Relaxed structures from a DFT study of Sr on Al's site in AlSb (F-43m)

They can include metastable forms and reference structures, such as a clean host or a free molecule. Learned potentials proposed many of the starting structures, and made any amorphous part.

A periodic cell (Al26Sb27Sr, charge -1), relaxed in r2SCAN+rVV10 with forces of up to 0.15 eV/Å left:
54
Lattice="9.2372 0 -9.2372 0 9.2372 -9.2372 9.2372 9.2372 0" pbc="T T T"
Sb 10.693 10.694 -17.087
Sb 13.793 13.874 -16.908
Sb 16.815 16.946 -16.795
Al 12.259 9.347 -15.429
Al 15.364 12.37 -15.365
Al 9.141 6.217 -15.308
Sb 10.741 13.737 -13.98
Sb 13.841 10.791 -13.856
Sb 13.896 17.048 -13.903
Sb 10.758 7.772 -13.849
Sb 7.692 10.866 -13.833
Sb 16.893 13.887 -13.792
Al 9.176 3.127 -12.26
Al 6.099 6.199 -12.295
Al 12.297 6.254 -12.285
Al 9.211 9.292 -12.302
Al 15.411 9.357 -12.265
Al 12.317 12.338 -12.314
Sb 11.581 16.158 -11.575
Sb 10.772 4.678 -10.767
Sb 7.674 7.739 -10.769
Sb 10.757 10.828 -10.751
Sb 13.859 7.775 -10.744
Sb 17.037 10.752 -10.712
Sb 4.617 10.869 -10.747
Sb 13.956 13.752 -10.725
Sb 7.671 13.955 -10.705
Sr 9.598 17.599 -9.748
Al 6.262 3.018 -9.223
Al 12.257 3.102 -9.184
Al 3.185 6.067 -9.189
Al 9.227 6.206 -9.225
Al 6.143 9.285 -9.232
Al 12.308 9.298 -9.202
Al 9.221 12.368 -9.208
Al 15.326 6.219 -9.131
Sb 7.695 4.664 -7.681
Sb 10.767 7.746 -7.673
Sb 4.599 7.755 -7.684
Sb 7.674 10.827 -7.672
Sb 13.835 10.869 -7.677
Sb 10.708 13.952 -7.649
Al 9.243 2.987 -6.285
Al 6.153 0.113 -6.147
Al 3.059 3.172 -6.134
Al 6.162 6.218 -6.145
Al 12.304 6.196 -6.117
Al 9.236 9.291 -6.136
Sb 4.604 4.711 -4.594
Sb 7.696 7.763 -4.579
Sb 10.738 10.876 -4.6
Al 9.21 6.047 -3.206
Al 3.118 0.115 -3.119
Al 6.153 3.174 -3.056

A periodic cell (Al26Sb27Sr, charge +1), relaxed in r2SCAN+rVV10:
54
Lattice="9.2372 0 -9.2372 0 9.2372 -9.2372 9.2372 9.2372 0" pbc="T T T"
Al 12.176 12.175 -18.47
Sb 10.595 10.534 -17.114
Sb 13.739 13.7 -16.961
Sb 16.272 16.735 -16.291
Al 12.261 9.32 -15.451
Al 9.241 12.178 -15.534
Al 15.371 12.303 -15.382
Al 9.13 6.185 -15.187
Sb 10.746 13.705 -13.969
Sb 13.843 10.748 -13.866
Sb 13.854 16.767 -13.872
Sb 10.76 7.777 -13.83
Sb 16.951 13.702 -13.753
Sb 7.704 10.918 -13.736
Al 6.22 6.069 -12.254
Al 12.273 6.203 -12.293
Al 9.211 9.27 -12.273
Al 15.425 9.316 -12.283
Al 12.325 12.303 -12.343
Sb 11.408 16.75 -11.427
Sb 10.772 4.586 -10.79
Sb 7.708 7.687 -10.765
Sb 13.814 7.77 -10.777
Sb 4.743 10.919 -10.763
Sb 10.743 10.852 -10.763
Sb 13.951 13.707 -10.764
Sb 7.766 14.128 -10.708
Sb 17.09 10.528 -10.619
Al 3.28 6.19 -9.342
Al 6.206 9.27 -9.256
Al 15.518 12.178 -9.262
Al 9.227 6.101 -9.246
Al 12.253 9.265 -9.234
Al 9.23 12.425 -9.243
Sr 9.223 17.136 -9.238
Al 15.174 6.178 -9.15
Sb 10.69 14.136 -7.782
Sb 7.682 4.587 -7.702
Sb 10.749 7.683 -7.727
Sb 4.645 7.777 -7.711
Sb 7.717 10.851 -7.723
Sb 13.717 10.916 -7.732
Al 3.01 3.322 -6.227
Al 12.238 6.067 -6.235
Al 6.182 6.205 -6.197
Al 9.247 9.264 -6.215
Al 5.966 0.385 -5.988
Sb 10.757 10.909 -4.751
Sb 7.697 7.773 -4.657
Sb 4.605 4.742 -4.632
Al 3.269 0.375 -3.272
Al 9.328 6.184 -3.295
Al 6.203 3.33 -3.033
Al 9.219 12.17 -2.954

A periodic cell (Al26Sb27Sr, atomic moments summing to 0.5 μB), relaxed in r2SCAN+rVV10 with forces of up to 0.10 eV/Å left:
54
Lattice="9.2372 0 -9.2372 0 9.2372 -9.2372 9.2372 9.2372 0" pbc="T T T"
Sb 10.618 10.576 -17.093
Sb 13.728 13.754 -16.94
Sb 16.356 16.597 -16.367
Al 12.27 9.321 -15.445
Al 15.369 12.331 -15.386
Al 9.184 6.134 -15.23
Sb 10.771 13.761 -13.978
Sb 13.846 10.767 -13.866
Sb 13.844 16.995 -13.871
Sb 10.766 7.76 -13.846
Sb 7.718 10.894 -13.807
Sb 16.923 13.761 -13.752
Al 6.151 6.174 -12.324
Al 12.284 6.201 -12.296
Al 9.213 9.275 -12.303
Al 15.423 9.322 -12.285
Al 12.326 12.332 -12.344
Al 18.424 12.228 -12.204
Sb 11.325 16.624 -11.334
Sb 10.762 4.614 -10.781
Sb 7.691 7.714 -10.783
Sb 13.835 7.753 -10.775
Sb 10.761 10.834 -10.781
Sb 4.671 10.894 -10.755
Sb 13.956 13.765 -10.791
Sb 7.736 14.019 -10.741
Sb 17.066 10.591 -10.639
Al 3.241 6.138 -9.291
Al 6.175 9.275 -9.257
Al 15.503 12.233 -9.288
Al 12.182 2.983 -9.206
Al 15.217 6.123 -9.195
Al 9.226 6.155 -9.248
Al 12.286 9.275 -9.234
Al 9.233 12.379 -9.243
Sr 9.201 17.261 -9.247
Sb 10.725 14.026 -7.75
Sb 7.694 4.614 -7.711
Sb 10.761 7.716 -7.715
Sb 4.632 7.757 -7.707
Sb 7.698 10.835 -7.711
Sb 13.785 10.899 -7.739
Al 9.272 2.987 -6.29
Al 3.044 3.235 -6.192
Al 6.182 6.202 -6.188
Al 12.299 6.171 -6.175
Al 9.245 9.276 -6.186
Al 6.06 0.258 -6.083
Sb 10.741 10.897 -4.684
Sb 4.612 4.716 -4.626
Sb 7.701 7.758 -4.635
Al 9.286 6.133 -3.252
Al 3.163 0.256 -3.179
Al 6.178 3.23 -3.061

A periodic cell (Al26Sb27Sr, atomic moments summing to 0.5 μB), relaxed in r2SCAN+rVV10 with forces of up to 0.11 eV/Å left:
54
Lattice="9.2372 0 -9.2372 0 9.2372 -9.2372 9.2372 9.2372 0" pbc="T T T"
Al 12.202 12.219 -18.435
Sb 10.619 10.535 -17.143
Sb 13.765 13.764 -16.942
Sb 16.493 16.758 -16.484
Al 9.27 12.169 -15.558
Al 12.262 9.31 -15.46
Al 15.381 12.324 -15.383
Al 9.174 6.177 -15.26
Sb 10.777 13.713 -14.015
Sb 13.844 10.755 -13.881
Sb 13.849 16.967 -13.862
Sb 10.774 7.76 -13.841
Sb 7.719 10.883 -13.798
Sb 16.924 13.796 -13.784
Al 6.168 6.167 -12.306
Al 12.296 6.214 -12.286
Al 9.227 9.274 -12.292
Al 15.424 9.328 -12.29
Al 12.337 12.318 -12.345
Al 9.197 3.04 -12.236
Sb 11.44 16.49 -11.451
Sb 10.786 4.616 -10.773
Sb 7.71 7.71 -10.768
Sb 13.852 7.761 -10.765
Sb 10.772 10.834 -10.767
Sb 4.683 10.884 -10.75
Sb 13.97 13.748 -10.782
Sb 17.064 10.648 -10.687
Sb 7.737 14.012 -10.729
Sr 9.24 17.283 -9.483
Al 6.274 2.995 -9.267
Al 3.251 6.121 -9.275
Al 9.247 6.15 -9.237
Al 15.252 6.159 -9.161
Al 6.189 9.271 -9.249
Al 12.305 9.283 -9.221
Al 9.246 12.38 -9.232
Sb 7.711 4.612 -7.7
Sb 4.645 7.75 -7.705
Sb 10.78 7.716 -7.707
Sb 7.714 10.828 -7.702
Sb 13.8 10.897 -7.712
Sb 10.727 14.031 -7.736
Al 3.053 3.241 -6.185
Al 6.193 6.197 -6.177
Al 12.311 6.153 -6.18
Al 9.263 9.272 -6.176
Al 6.045 0.238 -6.046
Sb 10.751 10.902 -4.678
Sb 4.619 4.72 -4.614
Sb 7.717 7.754 -4.623
Al 9.286 6.074 -3.283
Al 3.164 0.251 -3.171
Al 6.182 3.227 -3.056

A periodic cell (Al26Sb27Sr, charge -1), relaxed in r2SCAN+rVV10 with forces of up to 0.20 eV/Å left:
54
Lattice="9.2372 0 -9.2372 0 9.2372 -9.2372 9.2372 9.2372 0" pbc="T T T"
Al 12.139 12.136 -18.454
Al 15.313 15.322 -18.244
Sb 10.402 10.466 -17.303
Sb 13.707 13.709 -16.947
Sb 16.835 16.836 -16.626
Al 12.118 9.307 -15.596
Al 9.261 12.146 -15.566
Al 15.375 12.315 -15.397
Al 12.311 15.365 -15.4
Al 9.265 6.126 -15.291
Al 6.132 9.258 -15.279
Sb 13.709 10.772 -14.005
Sb 10.765 13.719 -13.995
Sb 16.928 13.837 -13.855
Sb 13.847 16.908 -13.857
Sb 10.814 7.733 -13.832
Sb 7.718 10.825 -13.808
Al 15.324 9.485 -12.388
Al 9.474 15.333 -12.382
Al 9.273 3.174 -12.329
Al 6.169 6.151 -12.308
Al 12.386 6.236 -12.269
Al 9.25 9.248 -12.298
Al 3.193 9.259 -12.332
Al 12.317 12.316 -12.339
Al 6.227 12.407 -12.252
Sb 16.852 11.071 -10.855
Sb 10.83 4.671 -10.761
Sb 7.709 7.701 -10.769
Sb 4.673 10.829 -10.756
Sb 10.798 10.793 -10.753
Sb 13.857 13.839 -10.787
Sb 11.077 16.855 -10.849
Sb 13.947 7.767 -10.712
Sb 7.774 13.956 -10.698
Al 6.143 3.179 -9.198
Al 3.191 6.129 -9.207
Al 9.254 6.173 -9.222
Al 6.182 9.249 -9.225
Al 12.356 9.284 -9.187
Al 9.291 12.347 -9.186
Sb 4.652 7.736 -7.656
Sb 10.796 7.723 -7.679
Sb 7.728 10.793 -7.677
Sb 10.826 13.9 -7.653
Sb 7.715 4.674 -7.644
Sb 13.902 10.818 -7.644
Al 3.124 3.119 -6.112
Al 6.213 6.239 -6.082
Al 9.291 9.284 -6.116
Sb 4.668 4.676 -4.57
Sb 10.832 10.816 -4.568
Sb 7.767 7.77 -4.52
Sr 8.188 8.179 -1.032

A periodic cell (Al63Sb64Sr, charge -1), relaxed in r2SCAN+rVV10 with forces of up to 0.13 eV/Å left:
128
Lattice="-12.3163 0 12.3163 0 12.3163 12.3163 -12.3163 12.3163 0" pbc="T T T"
Al -9.123 9.118 0.018
Al -3.128 0.009 3.126
Al -6.165 3.093 3.077
Al -9.243 6.191 3.075
Sb -4.614 4.631 4.616
Sb -7.699 7.717 4.624
Sb -10.785 10.787 4.6
Sb -13.86 13.87 4.611
Al -12.317 18.356 6.048
Al -6.096 0.019 6.093
Al -12.326 12.317 6.144
Al -9.232 15.373 6.14
Al -9.235 3.088 6.161
Al -3.071 3.092 6.162
Al -12.312 6.142 6.18
Al -6.153 6.172 6.156
Al -9.25 9.262 6.154
Sb -7.696 4.639 7.697
Sb -10.777 7.71 7.698
Sb -4.62 7.718 7.7
Sb -13.865 10.784 7.695
Sb -7.701 10.788 7.702
Sb -16.931 13.869 7.685
Sb -10.792 13.86 7.694
Sb -13.86 16.952 7.7
Al -0.007 9.108 9.11
Al -9.158 0.049 9.151
Al -6.157 3.087 9.231
Al -9.245 6.167 9.245
Al -3.071 6.193 9.244
Al -12.326 9.243 9.237
Al -15.409 12.318 9.233
Al -9.241 12.334 9.239
Al -12.325 15.402 9.237
Al -6.148 15.376 9.227
Al -6.15 9.263 9.251
Sb -10.772 4.606 10.767
Sb -13.861 7.693 10.772
Sb -7.698 7.713 10.775
Sb -16.947 10.766 10.762
Sb -10.783 10.79 10.777
Sb -4.601 10.791 10.788
Sb -20.016 13.881 10.784
Sb -13.869 13.862 10.778
Sb -7.698 13.863 10.789
Sb -16.928 16.948 10.765
Sb -10.784 16.94 10.78
Sb -13.87 20.06 10.819
Al -12.314 6.141 12.303
Al -6.186 6.135 12.306
Al -15.404 9.23 12.306
Al -9.24 9.247 12.32
Al -18.484 12.308 12.298
Al -12.327 12.322 12.321
Al -6.15 12.32 12.325
Al -15.405 15.401 12.321
Al -9.243 15.402 12.324
Al -6.062 18.364 12.322
Al -12.319 18.485 12.319
Al -21.582 15.377 12.355
Al -15.449 21.556 12.405
Sb -13.847 4.602 13.848
Sb -16.928 7.679 13.85
Sb -10.782 7.695 13.843
Sb -23.131 13.792 13.77
Sb -16.948 13.852 13.849
Sb -20.024 16.927 13.843
Sb -20.024 10.787 13.859
Sb -13.864 10.771 13.853
Sb -7.7 10.786 13.863
Sb -10.785 13.861 13.865
Sb -4.619 13.872 13.862
Sb -13.861 16.942 13.859
Sb -7.705 16.948 13.864
Sb -16.989 19.964 13.859
Sb -10.819 20.053 13.873
Sb -13.993 23.043 14.001
Al -24.604 15.321 15.317
Al -9.242 6.145 15.383
Al -15.379 6.151 15.383
Al -18.472 9.233 15.38
Al -12.311 9.233 15.393
Al -6.174 9.222 15.398
Al -15.396 12.322 15.391
Al -9.239 12.32 15.407
Al -21.587 12.369 15.362
Al -18.493 15.388 15.393
Al -12.322 15.402 15.404
Al -15.41 18.471 15.407
Al -12.399 21.551 15.45
Sb -13.847 7.683 16.928
Sb -16.919 10.759 16.926
Sb -10.767 10.764 16.942
Sb -20.008 13.825 16.931
Sb -13.852 13.85 16.942
Sb -7.694 13.871 16.933
Sb -23.085 16.851 16.856
Sb -16.941 16.915 16.934
Sb -10.768 16.948 16.93
Sb -20.031 20.002 16.935
Sb -16.936 23.069 16.929
Sb -13.865 19.968 16.986
Al -15.374 9.233 18.478
Al -18.471 12.3 18.459
Al -12.301 12.309 18.48
Al -15.4 15.387 18.481
Al -18.481 18.461 18.472
Al -21.544 21.543 18.496
Al -15.404 21.54 18.486
Sb -23.118 19.872 19.89
Sb -19.927 23.146 19.923
Sb -13.856 10.793 20.031
Sb -16.946 13.83 19.994
Sb -10.795 13.884 20.015
Sb -20.016 16.91 20.008
Sb -13.857 16.936 20.006
Sb -16.948 20.005 20.021
Al -21.545 18.462 21.547
Al -15.399 18.462 21.548
Al -18.506 21.542 21.545
Al -15.382 12.378 21.577
Al -12.367 15.398 21.567
Sb -22.326 22.338 22.328
Sb -13.824 13.849 23.105
Sb -16.879 16.865 23.081
Sb -19.902 19.879 23.127
Sr -24.283 23.876 24.165
Al -15.349 15.351 24.612

A periodic cell (Al63Sb64Sr, charge -1), relaxed in r2SCAN+rVV10:
128
Lattice="-12.3163 0 12.3163 0 12.3163 12.3163 -12.3163 12.3163 0" pbc="T T T"
Al -9.126 9.121 0.018
Al -3.121 0.014 3.12
Al -6.165 3.093 3.078
Al -9.242 6.184 3.075
Sb -4.617 4.632 4.617
Sb -7.699 7.715 4.62
Sb -10.787 10.784 4.602
Sb -13.858 13.87 4.617
Al -6.096 0.016 6.092
Al -12.325 12.317 6.148
Al -6.157 12.297 6.143
Al -9.233 15.375 6.147
Al -12.317 18.365 6.055
Al -9.234 3.086 6.161
Al -3.074 3.093 6.16
Al -12.307 6.145 6.172
Al -6.155 6.171 6.157
Al -9.249 9.258 6.154
Sb -7.696 4.633 7.698
Sb -10.777 7.709 7.698
Sb -4.619 7.715 7.701
Sb -13.866 10.78 7.693
Sb -7.702 10.784 7.702
Sb -16.928 13.867 7.685
Sb -10.789 13.857 7.697
Sb -13.859 16.945 7.7
Al -9.146 0.045 9.144
Al -0.007 9.109 9.114
Al -6.156 3.083 9.229
Al -9.245 6.166 9.243
Al -3.071 6.186 9.243
Al -12.326 9.243 9.236
Al -15.407 12.316 9.232
Al -9.242 12.329 9.239
Al -12.324 15.4 9.239
Al -6.155 15.375 9.228
Al -9.232 18.466 9.232
Al -6.152 9.26 9.25
Sb -10.773 4.604 10.767
Sb -13.859 7.689 10.768
Sb -7.699 7.709 10.774
Sb -16.942 10.765 10.766
Sb -10.782 10.784 10.776
Sb -4.601 10.786 10.789
Sb -20.015 13.879 10.786
Sb -13.868 13.857 10.776
Sb -7.702 13.859 10.788
Sb -16.928 16.941 10.764
Sb -10.785 16.941 10.78
Sb -13.87 20.051 10.812
Al -12.314 6.144 12.304
Al -6.18 6.137 12.304
Al -15.399 9.229 12.307
Al -9.239 9.246 12.319
Al -18.482 12.306 12.302
Al -12.323 12.321 12.318
Al -6.152 12.32 12.323
Al -15.401 15.401 12.319
Al -9.244 15.402 12.323
Al -6.068 18.375 12.321
Al -12.319 18.486 12.32
Al -21.579 15.381 12.357
Al -15.444 21.549 12.4
Sb -13.847 4.602 13.847
Sb -10.779 7.693 13.845
Sb -23.109 13.806 13.8
Sb -16.944 13.85 13.847
Sb -20.017 16.927 13.845
Sb -16.926 7.681 13.851
Sb -20.026 10.787 13.862
Sb -13.861 10.771 13.851
Sb -7.699 10.783 13.862
Sb -10.783 13.857 13.865
Sb -4.624 13.87 13.862
Sb -13.862 16.944 13.86
Sb -7.705 16.944 13.862
Sb -16.984 19.965 13.863
Sb -10.812 20.046 13.875
Sb -13.996 23.031 14.003
Al -24.61 15.324 15.325
Al -9.24 6.147 15.383
Al -15.381 6.151 15.384
Al -18.473 9.233 15.378
Al -12.313 9.232 15.39
Al -6.173 9.223 15.397
Al -15.395 12.319 15.391
Al -9.237 12.32 15.405
Al -21.578 12.365 15.379
Al -18.486 15.387 15.39
Al -12.322 15.403 15.401
Al -15.411 18.468 15.407
Al -12.395 21.547 15.445
Sb -13.847 7.684 16.926
Sb -16.923 10.76 16.924
Sb -10.77 10.764 16.938
Sb -20.004 13.836 16.935
Sb -13.849 13.847 16.939
Sb -7.693 13.869 16.931
Sb -23.083 16.854 16.861
Sb -16.944 16.916 16.934
Sb -10.767 16.942 16.929
Sb -20.027 20.001 16.937
Sb -16.93 23.067 16.925
Sb -13.868 19.97 16.978
Al -15.376 9.235 18.476
Al -12.305 12.306 18.479
Al -15.4 15.385 18.474
Al -18.48 18.461 18.472
Al -21.547 21.546 18.491
Al -15.405 21.539 18.486
Sb -23.113 19.881 19.895
Sb -19.926 23.134 19.92
Sb -13.859 10.789 20.033
Sb -16.95 13.837 19.99
Sb -10.793 13.879 20.017
Sb -20.017 16.915 20.01
Sb -13.859 16.938 19.995
Sb -16.953 20.005 20.021
Al -15.398 18.464 21.544
Al -18.503 21.547 21.548
Al -15.394 12.373 21.568
Al -12.368 15.401 21.56
Sb -22.344 22.362 22.348
Sb -13.849 13.862 23.084
Sb -16.884 16.869 23.077
Sb -19.908 19.89 23.121
Sr -24.293 23.934 24.186
Al -15.357 15.352 24.618

A periodic cell (Al63Sb64Sr, charge +1), relaxed in r2SCAN+rVV10:
128
Lattice="-12.3163 0 12.3163 0 12.3163 12.3163 -12.3163 12.3163 0" pbc="T T T"
Al -6.084 6.079 0.014
Al -6.199 3.138 3.089
Al -9.252 6.259 3.064
Al -12.366 9.196 3.242
Al -3.248 0.208 3.251
Sb -4.624 4.638 4.628
Sb -7.692 7.741 4.623
Sb -10.774 10.801 4.639
Sb -13.842 13.917 4.684
Al -9.225 3.135 6.117
Al -0.011 6.077 6.089
Al -9.233 15.36 6.148
Al -6.153 0.056 6.159
Al -3.086 3.138 6.202
Al -12.298 6.073 6.233
Al -6.156 6.188 6.159
Al -15.382 9.204 6.2
Al -9.254 9.239 6.18
Al -12.33 12.313 6.187
Al -6.156 12.272 6.16
Sb -7.686 4.636 7.69
Sb -10.777 7.676 7.714
Sb -4.62 7.742 7.696
Sb -13.853 10.76 7.718
Sb -7.717 10.775 7.72
Sb -16.919 13.865 7.711
Sb -10.788 13.862 7.715
Sb -13.858 16.983 7.745
Al -9.062 0.205 9.067
Al -6.112 3.136 9.229
Al -18.434 9.208 9.247
Al -15.386 12.312 9.245
Al -6.145 15.361 9.237
Al -9.22 18.436 9.223
Al -9.251 6.126 9.253
Al -3.061 6.259 9.255
Al -12.317 9.209 9.255
Al -6.178 9.238 9.257
Al -9.254 12.319 9.255
Al -12.324 15.408 9.251
Sb -10.778 4.559 10.782
Sb -13.849 7.658 10.784
Sb -7.71 7.672 10.781
Sb -16.914 10.76 10.778
Sb -10.78 10.76 10.784
Sb -4.636 10.801 10.777
Sb -19.946 13.915 10.789
Sb -13.848 13.851 10.784
Sb -7.713 13.862 10.79
Sb -16.885 16.98 10.772
Sb -10.785 16.955 10.786
Sb -13.812 20.139 10.818
Al -12.314 6.103 12.318
Al -21.39 9.198 12.265
Al -15.378 9.211 12.315
Al -9.251 9.207 12.319
Al -18.445 12.312 12.303
Al -12.31 12.307 12.321
Al -6.186 12.313 12.332
Al -15.38 15.406 12.309
Al -9.246 15.412 12.325
Al -18.543 18.389 12.302
Al -12.314 18.511 12.317
Sr -12.316 23.456 12.322
Al -3.239 9.196 12.368
Al -21.628 15.298 12.36
Sb -23.189 13.674 13.76
Sb -16.916 13.86 13.844
Sb -4.682 13.916 13.844
Sb -13.843 16.953 13.847
Sb -10.816 20.139 13.815
Sb -13.851 4.561 13.855
Sb -16.919 7.678 13.855
Sb -10.78 7.658 13.852
Sb -19.995 10.8 13.858
Sb -13.847 10.76 13.851
Sb -7.717 10.758 13.857
Sb -10.775 13.859 13.853
Sb -20.054 16.852 13.854
Sb -7.74 16.985 13.862
Sb -17.026 19.898 13.88
Sb -14.437 22.778 14.439
Al -24.585 15.302 15.319
Al -15.378 6.131 15.381
Al -18.453 9.24 15.378
Al -12.312 9.209 15.381
Al -6.196 9.204 15.386
Al -15.376 12.318 15.38
Al -9.242 12.313 15.39
Al -21.575 12.36 15.373
Al -18.483 15.357 15.399
Al -12.304 15.409 15.386
Al -21.564 18.424 15.383
Al -15.408 18.431 15.412
Sb -13.851 7.676 16.923
Sb -16.912 10.775 16.915
Sb -10.774 10.759 16.916
Sb -20.002 13.812 16.948
Sb -13.839 13.86 16.919
Sb -7.706 13.863 16.924
Sb -23.095 16.855 16.894
Sb -16.941 16.888 16.944
Sb -10.767 16.981 16.892
Sb -20.022 19.963 16.928
Sb -13.876 19.897 17.03
Sb -16.99 23.025 16.994
Al -9.243 9.208 18.437
Al -12.299 12.311 18.447
Al -15.375 9.239 18.455
Al -15.394 15.358 18.486
Al -18.473 18.44 18.475
Sb -10.785 13.914 19.95
Sb -23.069 19.902 19.922
Sb -13.855 10.8 19.997
Sb -16.944 13.815 20.005
Sb -20.005 16.891 20.008
Sb -16.926 19.963 20.024
Sb -19.954 23.033 19.958
Sb -13.852 16.852 20.059
Al -12.26 9.2 21.394
Al -15.37 12.36 21.578
Al -12.356 15.298 21.631
Al -15.381 18.425 21.567
Sb -22.514 22.784 22.52
Sb -16.89 16.855 23.099
Sb -19.919 19.902 23.072
Sb -13.757 13.673 23.192
Al -15.315 15.301 24.589

A periodic cell (Al63Sb64Sr, atomic moments summing to 0.5 μB), relaxed in r2SCAN+rVV10:
128
Lattice="-12.3163 0 12.3163 0 12.3163 12.3163 -12.3163 12.3163 0" pbc="T T T"
Al -6.18 3.117 3.083
Al -9.245 6.222 3.069
Al -3.216 0.127 3.217
Al -12.344 9.178 3.21
Sb -4.62 4.638 4.621
Sb -7.695 7.728 4.621
Sb -10.773 10.799 4.624
Sb -13.845 13.899 4.651
Al -9.234 3.118 6.135
Al -0.001 6.097 6.097
Al -9.23 15.377 6.15
Al -6.157 0.039 6.159
Al -3.081 3.117 6.182
Al -12.314 6.096 6.225
Al -6.158 6.177 6.159
Al -15.395 9.232 6.176
Al -9.252 9.242 6.17
Al -12.328 12.316 6.171
Al -6.156 12.282 6.16
Sb -7.694 4.636 7.697
Sb -10.781 7.69 7.71
Sb -4.619 7.726 7.696
Sb -13.858 10.773 7.711
Sb -7.71 10.774 7.714
Sb -16.927 13.872 7.705
Sb -10.784 13.864 7.703
Sb -13.857 16.969 7.721
Al -9.098 0.125 9.1
Al -6.132 3.117 9.237
Al -9.248 6.149 9.25
Al -3.067 6.222 9.248
Al -18.457 9.233 9.238
Al -12.319 9.23 9.249
Al -15.392 12.324 9.241
Al -9.246 12.325 9.247
Al -12.319 15.41 9.241
Al -6.15 15.378 9.233
Al -6.168 9.239 9.254
Sb -10.777 4.589 10.78
Sb -13.852 7.68 10.781
Sb -7.708 7.688 10.784
Sb -16.921 10.773 10.776
Sb -10.78 10.778 10.784
Sb -4.623 10.798 10.773
Sb -19.981 13.899 10.786
Sb -13.853 13.867 10.78
Sb -7.703 13.863 10.785
Sb -16.909 16.97 10.776
Sb -10.78 16.953 10.78
Sb -13.828 20.093 10.8
Al -18.409 6.098 12.319
Al -12.316 6.13 12.317
Al -6.221 6.094 12.315
Al -21.423 9.183 12.284
Al -15.382 9.231 12.315
Al -9.247 9.229 12.321
Al -3.209 9.178 12.344
Al -18.461 12.317 12.305
Al -12.314 12.324 12.319
Al -6.17 12.316 12.328
Al -15.39 15.41 12.315
Al -9.239 15.412 12.32
Al -12.315 18.498 12.317
Sr -12.325 23.68 12.324
Al -21.603 15.343 12.354
Sb -23.143 13.771 13.807
Sb -16.928 13.862 13.849
Sb -4.651 13.899 13.846
Sb -10.798 20.093 13.832
Sb -13.854 4.588 13.854
Sb -16.923 7.691 13.851
Sb -10.778 7.679 13.853
Sb -20.008 10.799 13.859
Sb -13.848 10.778 13.854
Sb -7.709 10.773 13.859
Sb -10.776 13.868 13.856
Sb -20.047 16.884 13.863
Sb -13.85 16.953 13.853
Sb -7.717 16.97 13.857
Sb -17.02 19.925 13.87
Sb -14.382 22.727 14.382
Al -24.593 15.345 15.346
Al -15.382 6.149 15.384
Al -18.463 9.243 15.38
Al -12.31 9.229 15.386
Al -6.175 9.232 15.397
Al -15.385 12.325 15.388
Al -9.238 12.324 15.395
Al -21.567 12.37 15.381
Al -18.481 15.376 15.402
Al -12.311 15.412 15.395
Al -21.554 18.457 15.394
Al -15.406 18.457 15.408
Sb -13.849 7.689 16.925
Sb -16.919 10.773 16.921
Sb -10.773 10.773 16.923
Sb -13.846 13.864 16.93
Sb -7.702 13.872 16.93
Sb -23.086 16.887 16.902
Sb -16.939 16.913 16.941
Sb -10.773 16.973 16.914
Sb -20.014 19.999 16.936
Sb -19.997 13.828 16.952
Sb -13.868 19.924 17.021
Sb -16.992 23.079 16.994
Al -15.378 9.241 18.465
Al -9.236 9.233 18.459
Al -12.304 12.316 18.463
Al -15.401 15.376 18.484
Al -18.474 18.46 18.475
Sb -23.079 19.926 19.93
Sb -13.858 10.798 20.01
Sb -16.949 13.829 20.001
Sb -10.785 13.898 19.982
Sb -20.009 16.913 20.01
Sb -13.863 16.885 20.05
Sb -16.935 19.999 20.014
Sb -19.954 23.079 19.957
Al -12.282 9.183 21.424
Al -21.541 18.459 21.543
Al -15.379 12.369 21.569
Al -12.352 15.344 21.604
Al -15.393 18.46 21.556
Sb -22.581 22.745 22.583
Sb -13.806 13.772 23.143
Sb -16.9 16.887 23.086
Sb -19.928 19.926 23.081
Al -15.345 15.345 24.594

A periodic cell (Al26Sb27Sr, charge -1), relaxed in r2SCAN+rVV10 with forces of up to 0.11 eV/Å left:
54
Lattice="9.2372 0 -9.2372 0 9.2372 -9.2372 9.2372 9.2372 0" pbc="T T T"
Al 12.263 12.269 -18.431
Al 15.43 15.397 -18.343
Sb 10.524 10.702 -17.199
Sb 13.827 13.823 -16.935
Sb 16.926 16.907 -16.774
Al 12.126 9.323 -15.588
Al 9.282 12.263 -15.457
Al 15.415 12.344 -15.38
Al 12.347 15.383 -15.362
Al 6.191 9.19 -15.28
Sb 13.684 10.808 -14.031
Sb 10.773 13.816 -13.891
Sb 17.023 13.89 -13.892
Sb 10.82 7.752 -13.849
Sb 7.731 10.813 -13.815
Sb 13.913 16.874 -13.796
Al 15.207 9.267 -12.507
Al 6.207 6.082 -12.262
Al 12.356 6.209 -12.294
Al 3.187 9.188 -12.282
Al 9.261 9.25 -12.29
Al 12.33 12.343 -12.3
Al 6.223 12.366 -12.253
Al 9.358 15.39 -12.295
Sb 16.195 11.532 -11.515
Sb 10.817 4.656 -10.764
Sb 7.717 7.702 -10.758
Sb 10.921 16.9 -10.8
Sb 13.922 7.724 -10.726
Sb 4.658 10.813 -10.748
Sb 10.808 10.789 -10.741
Sb 7.761 13.922 -10.714
Sb 13.811 13.892 -10.687
Al 6.117 3.119 -9.153
Al 3.087 6.193 -9.182
Al 9.257 6.169 -9.215
Al 6.184 9.253 -9.217
Al 12.352 9.258 -9.193
Al 9.287 12.342 -9.191
Sb 7.706 4.653 -7.659
Sb 10.809 7.7 -7.665
Sb 4.622 7.753 -7.664
Sb 7.733 10.793 -7.67
Sb 13.903 10.744 -7.601
Sb 10.831 13.872 -7.642
Al 3.133 3.09 -6.099
Al 0.06 6.188 -6.137
Al 6.175 6.21 -6.125
Al 9.28 9.26 -6.126
Sb 4.668 4.654 -4.57
Sb 7.744 7.724 -4.561
Sb 10.867 10.743 -4.568
Al 0.084 3.118 -3.111
Sr 8.415 9.222 -0.828
